Simulation summary

Na2TlFeO4 in P2/m by CAM-B3LYP => magnetization M 0.0 μB per atom
Sr2SnAs2 in Immm by PET-OMAD-S (machine-learned potential) => lowest optical-branch frequency at the BZ center (negative for an imaginary mode) 80.15 cm⁻¹
Na2Hg2GeSn in P-6m2 by LDA => average volume per atom 22 A^3/atom
Xe in Im-3m, at 0.5 GPa by QSGW => energy at which optical absorption first reaches 10 per micrometre 10.49 eV, 589 nm reflectivity 3.805 %, refractive index at a wavelength of 589 nm 1.485, k at 589 nm 0.000, refractive index at a wavelength of 193 nm 1.581, k at 193 nm 0.000 [measured: Xe (solid, Fm-3m) at ambient pressure: refractive index 1.485 (at 589 nm, 80 K)]
CuNiAgIn in Pmm2, using the CuAuAgIn cell parameters by PBEsol => mean distance to the closest neighbouring atom 2.754 Å, average Ni-site bond length (12 nearest neighbors) 2.849 Å
TaV2Mo2Si10 in I4/mmm by PBEsol => average volume per atom 13 A^3/atom
wurtzite MgS by PBEsol => average volume per atom 23 A^3/atom [measured: MgS (Fm-3m): volume 17.61 Å³/atom (diffraction)]
C48H20Cl4 in P-1, at a pressure of 2 GPa by HSE06+D3(BJ) (remark: doubtful: the cell isn't fully relaxed) => calculated direct band gap 2.728 eV